RbLiCoO2 [Cccm]
functional: DFT-r2SCAN
net magnetization: 0.00 μB per atom

rock-salt hafnium nitride
functional: DFT-PBE
DOS near EF (about ±0.2 eV): 0.313 states/eV per atom
Fermi-surface average of vF: 10.66 10⁵ m/s
unscreened plasma energy averaged over polarisation directions: 9.104 eV
product of resistivity and electron mean free path, averaged over directions: 6.641 10⁻¹⁶ Ω m²
expt.: HfN (Fm-3m): plasma energy 7.3 eV (film, 295 K, Drude-Lorentz fit to published optical spectra)

HfZrSiGeO8 [I-4m2]
functional: HSE06@PBE
calculated smallest direct gap: 6.649 eV

Ba2ZrTiO6 [P4/mmm], +0.8% [001] uniaxial strain
functional: MACE-MPA-0 (machine-learned potential)
energy difference ΔE with respect to the unstrained lattice: 0.663 meV atom⁻¹
longitudinal stress in uniaxial tension (+) or compression (−): 1.833 GPa

wurtzite aluminum phosphide [P63mc], pressurized to 4 GPa
functional: DFT-PBEsol
lowest q = 0 optical phonon frequency ν_opt (minus sign if imaginary): 89.35 1/cm
ε∞ (isotropic average): 8.395
expt.: AlP (F-43m) at ambient pressure: electronic permittivity 7.54

VSn4S9Se [P3m1]
functional: PBE+D3(BJ)
DOS near EF (about ±0.4 eV): 0.188 states/eV per atom
spin polarization ratio near the Fermi energy: 77.18 %
largest on-site spin moment: 1.230 μB

MoPt2-type VNi2, +1.5% [100] uniaxial strain
functional: PET-OMAD-S (machine-learned potential)
energy difference ΔE with respect to the unstrained lattice: 1.565 meV atom⁻¹
longitudinal stress in uniaxial tension (+) or compression (−): 2.846 GPa

L12 Pt3Pb [Pm-3m]
functional: DFT-r2SCAN
mean atomic volume: 17.2 Å³/atom
expt.: volume 16.71 Å³/atom (diffraction)